Simulation summary

ordered AlP<sub>0.5</sub>As<sub>0.25</sub>Sb<sub>0.25</sub> in R3m, rhombohedral, +1.5% equibiaxial strain in (0001) by HSE06 => calculated band gap 1.06 eV
Ti-Ag-Al compound Ti<sub>2</sub>AgAl<sub>3</sub> in R-3m, rhombohedral by r2SCAN => density of states within about 0.2 eV of the Fermi level 0.451 states/eV per atom, spin polarisation near the Fermi level -46.24 %, largest spin moment on one atom 0.847 μB
niobium cobalt aluminum silicide Nb<sub>3</sub>CoAl<sub>3</sub>Si<sub>2</sub> in P-62m, hexagonal by HSE06 => formation energy -0.50 eV per atom
defect chalcopyrite CdAl<sub>2</sub>Se<sub>4</sub> in I-4, tetragonal by PBEsol => calculated band gap 2.04 eV; vs lab value: band gap = 3.07 eV (single crystal, 85 K, transmittance and reflectance)
La-Sc-Ni-In compound LaScNi<sub>4</sub>In<sub>2</sub> in P-6m2, hexagonal by PBEsol => volume 17.2 Å³ per atom
ScYTa2O8 in P2 by r2SCAN => volume 12.2 Å³ per atom
alpha-VIr in Cmmm, orthorhombic by PBEsol+SOC (remark: doubtful: the average over energy may be far from the value at the Fermi level itself, and can even change the other way) => density of states within about 0.2 eV of the Fermi level 0.682 states/eV per atom
ordered In<sub>0.75</sub>Ga<sub>0.25</sub>P<sub>0.75</sub>Sb<sub>0.25</sub> in R3m, rhombohedral, -1.5% axial strain in the [1-100] direction by HSE06 => volume 26.3 Å³ per atom
Sc<sub>2</sub>O<sub>2</sub>S in P-3m1, trigonal, -3% axial strain in the [0001] direction by r2SCAN => lowest optical phonon at the zone centre (negative if imaginary) 204.4 cm⁻¹, mean lattice thermal conductivity at 300 K 17.03 W/(m K), lattice thermal conductivity across the c axis at 300 K 18.34 W/(m K), lattice thermal conductivity along the c axis at 300 K 14.42 W/(m K), mean lattice thermal conductivity at 300 K with a single isotope of each element 17.17 W/(m K)
Ca-Ag-Ga compound Ca<sub>3</sub>Ag<sub>2</sub>Ga in P4/mmm, tetragonal by HSE06 (remark: without LO-TO splitting) => highest zone-center phonon 164 cm⁻¹
Ba<sub>4</sub>N<sub>2</sub>HBr in R-3m, rhombohedral by DSH => calculated band gap 2.80 eV
alpha-KrF2 in I4/mmm, at 4 GPa by SevenNet-0+D3(BJ) (machine-learned potential) (remark: without LO-TO splitting) => highest zone-center phonon 486 cm⁻¹
ordered Li<sub>3</sub>Sb<sub>0.5</sub>As<sub>0.5</sub> in P4/mmm, tetragonal, periodic 1/1 multilayer by PBEsol => electron effective mass 0.34 electron masses
stannite Ag<sub>2</sub>CoSnS<sub>4</sub>, -0.8% equibiaxial strain in (100) by HSE06 => lattice constant c 12.05 Å, density 4.724 g/cm³, mean distance to the nearest neighbour 2.406 Å, shortest distance from S to its first shell of neighbours 2.345 Å, longest distance from S to its first shell of neighbours 2.554 Å, strain normal to the (100) plane 1.152 %
GaAsS4 in #82, at 1.5 GPa by rev-vdW-DF2 => calculated smallest direct gap 1.646 eV
MgCdS2 in R3m, +0.75% biaxial strain in the (0001) plane by DD-PBE0 => calculated band gap 3.24 eV
ordered Zn<sub>0.5</sub>Cd<sub>0.5</sub>Se<sub>0.25</sub>Te<sub>0.75</sub> in Amm2, orthorhombic by LDA => formation energy -0.31 eV per atom
Y-Mn-Pb compound YMnPb in P6<sub>3</sub>/mmc, hexagonal by HSE06 => volume 24.6 Å³ per atom
ZnSn2O5 in Cmcm by HSE06 => calculated band gap 2.81 eV
molybdenum cadmium indium fluoride MoCdInF<sub>6</sub> in P312, trigonal by CAM-B3LYP => largest spin moment on one atom 2.598 μB
strontium mercury molybdenum oxide Sr<sub>2</sub>HgMoO<sub>6</sub> in I4/m, tetragonal by PBEsol => lowest optical phonon at the zone centre (negative if imaginary) -109.5 cm⁻¹, mean electronic relative permittivity 6.234, long-wavelength refractive index (mean over directions) 2.497
calcium iridium copper silicide CaIrCuSi<sub>2</sub> in I-4m2, tetragonal by MACE-MPA-0 (machine-learned potential) => volume 16.7 Å³ per atom
sodium yttrium indium bromide NaYIn<sub>2</sub>Br<sub>6</sub> in R3, rhombohedral by SevenNet-0 (machine-learned potential) => formation energy -1.47 eV per atom
scandium gallium gold oxide ScGaAu<sub>2</sub>O<sub>6</sub> in P2/m, monoclinic by r2SCAN => volume 12.2 Å³ per atom